Task: estimate the revTPSS result for macedonite (PbTiO<sub>3</sub>) (+1.6% biaxial strain in the (001) plane).
Answer: E(ε) − E(0) 5.174 meV per atom and mean in-plane stress (negative in compression) 4.667 GPa

Task: estimate the PET-MAD-S 1.6+D3(BJ) (machine-learned potential) result for KSrCO<sub>3</sub>F (#187).
Answer: mean atomic volume 15.8 Å^3/atom
Measurements on it find a volume of 16.07 Å³/atom (293 K, diffraction).

Q: What does revTPSS give for ilmenite-type LiNbO<sub>3</sub>?
A: The heat of formation is -2.40 eV atom⁻¹.
When LiNbO3 (R3c) is measured, the formation enthalpy is -1338 kJ/mol.

Q: What does HSE06 give for In<sub>2</sub>AlAsSb<sub>2</sub> (#156)?
A: The calculated band-gap energy is 0.00 eV.

Q: What does Tersoff (force field) give for Ge<sub>3</sub>Si<sub>11</sub> (#44)?
A: The mean atomic volume is 20.6 Å^3/atom.

Task: estimate the SCAN result for Mn<sub>2</sub>STe (#166).
Answer: calculated band-gap energy 0.00 eV

Task: estimate the PBEsol result for MgZnO<sub>2</sub> (#187).
Answer: a-axis lattice constant 3.475 angstrom, length of lattice vector c 4.281 angstrom, D<sub>calc</sub> 4.513 g/cm³, avg. NN distance r<sub>NN</sub> 2.006 angstrom, minimum distance from Zn to its nearest neighbors 2.006 angstrom and longest Zn bond length in the first coordination shell 2.141 angstrom

Task: estimate the SevenNet-0 (machine-learned potential) result for Fe4Ni (R-3m) (remark: without LO-TO splitting).
Answer: top zone-centre optical mode 431 cm^-1

Q: What does PET-OMat-S (machine-learned potential) give for Sb<sub>3</sub>Fe<sub>2</sub>AlO<sub>9</sub> (#65)?
A: The mean atomic volume is 11.8 Å^3/atom.

Task: estimate the PBE result for Ge<sub>3</sub>Sn (#115) (+2% biaxial strain in the (100) plane).
Answer: mean atomic volume 27.7 Å^3/atom

Task: estimate the SevenNet-0+D3(BJ) (machine-learned potential) result for Mg2GeSiO6 (R3).
Answer: heat of formation -2.55 eV atom⁻¹

Q: What does LDA give for HfSnGe2O8 (Cmm2) (+2.4% biaxial strain in the (010) plane)?
A: The hole effective mass m<sub>h</sub>* harmonically averaged over directions is 1.686 m₀.

Task: estimate the PBEsol result for NaHZnSiO<sub>4</sub> (#19) (+2.25% biaxial strain in the (100) plane, other dimensions held).
Answer: avg. NN distance r<sub>NN</sub> 1.618 angstrom, minimum distance from Na to its nearest neighbors 2.480 angstrom and longest Na bond length in the first coordination shell 2.843 angstrom

Task: estimate the optB88-vdW result for GeBi<sub>3</sub>SbSe<sub>7</sub> (#156) (remark: doubtful: it includes the strain energy of another functional's geometry).
Answer: heat of formation -0.34 eV atom⁻¹

Q: What does SevenNet-0 (machine-learned potential) give for α-Ta?
A: The G<sub>H</sub> is 10.81 GPa, the E<sub>Hill</sub> is 31.85 GPa, the second-order elastic constant C<sub>11</sub> is 227.3 GPa, the second-order elastic constant C<sub>12</sub> is 183.4 GPa, the second-order elastic constant C<sub>44</sub> is 6.44 GPa and the VRH Poisson's ratio is 0.473.
In experiments on it, the shear modulus is 70 GPa, the Young's modulus is 190 GPa, the C11 is 262 GPa (bcc), the C12 is 157 GPa (bcc, single crystal, 300 K, adiabatic), the C44 is 82 GPa (single crystal, 300 K) and the Poisson's ratio is 0.35 (annealed).

Q: What does PET-MAD-S 1.6 (machine-learned potential) give for B1 ZnO?
A: The speed of sound (longitudinal, polycrystalline) is 6.322 km/s, the transverse elastic wave velocity in the polycrystal is 3.291 km/s and the θ<sub>D</sub> from the mean sound velocity is 514.3 K.
Experiment gives ZnO (P63mc) a transverse speed of sound of 2.84 km/s (293 K). Experiment gives ZnO (hexagonal, point group 6mm, P63mc) a longitudinal speed of sound of 6400 m/s (single crystal, extensional mode). Experiment gives ZnO (zincite, P63mc) a Debye temperature of 410 K (polycrystal, 298 K, from elastic constants, 99% dense).

Task: estimate the r2SCAN result for Cs<sub>2</sub>PdCl<sub>6</sub> (#225).
Answer: mean atomic volume 30.4 Å^3/atom

Task: estimate the PBE result for CaSnF<sub>6</sub> (#148) (on the lattice of CdSnF6).
Answer: calculated E<sub>g</sub>^dir 5.480 eV

Q: What does r2SCAN give for LiZn<sub>3</sub> (#194)?
A: The a-axis lattice constant is 5.434 angstrom, the length of lattice vector c is 4.311 angstrom, the D<sub>calc</sub> is 6.117 g/cm³ and the avg. NN distance r<sub>NN</sub> is 2.662 angstrom.

Task: estimate the PBEsol result for ZrTiO<sub>4</sub> (#13) (-1.2% biaxial strain in the (001) plane).
Answer: mean atomic volume 12.7 Å^3/atom

Task: estimate the PBE result for Mg<sub>3</sub>Cd<sub>3</sub>S<sub>5</sub>Se (#156).
Answer: m<sub>e</sub>* 0.20 m₀

Q: What does PET-OMat-S (machine-learned potential) give for PbGe<sub>2</sub>Si<sub>7</sub> (#160)?
A: The second-order elastic constant C<sub>44</sub> is 29.97 GPa.

Q: What does PBE give for PdCuIn<sub>4</sub> (#97)?
A: The mean atomic volume is 20.6 Å^3/atom.

Q: What does GFN1-xTB (tight binding) give for SiGe<sub>2</sub>C (#115) (+1% uniaxial strain along [100])?
A: The mean atomic volume is 18.0 Å^3/atom.

Task: estimate the MACE-MPA-0+D3(BJ) (machine-learned potential) result for Rb<sub>2</sub>Ag<sub>2</sub>SiGeO<sub>6</sub> (#5).
Answer: bulk modulus 30 GPa

Task: estimate the PBE result for La2FeAlO6 (P4/mmm) (remark: doubtful).
Answer: magnetic moment per atom 0.13 μB per atom

Q: What does PBE give for B2 ScAg?
A: The mean atomic volume is 20.3 Å^3/atom.
Experimentally, ScAg (Pm-3m) has a volume of 19.86 Å³/atom (diffraction).

Q: What does WC give for Au<sub>2</sub>HgSiTe<sub>4</sub> (#121)?
A: The heat of formation is 0.08 eV atom⁻¹.

Task: estimate the r2SCAN result for TaSiC<sub>2</sub> (#160) (-2.4% uniaxial strain along [1-100], other dimensions held).
Answer: avg. NN distance r<sub>NN</sub> 1.938 angstrom, minimum distance from Ta to its nearest neighbors 2.030 angstrom and longest Ta bond length in the first coordination shell 2.169 angstrom

Task: estimate the PBE result for Ti2Cd (I4/mmm) (on the lattice of Hf2Cd).
Answer: calculated band-gap energy 0.00 eV

Task: estimate the PBE result for Zr2SnPtS8 (C2/m) (remark: doubtful).
Answer: hole effective mass m<sub>h</sub>* harmonically averaged over directions 0.726 m₀

Task: estimate the PBEsol result for a 2D sheet of VSe<sub>2</sub> (on the lattice of MoSe2).
Answer: magnetic moment per atom 0.33 μB per atom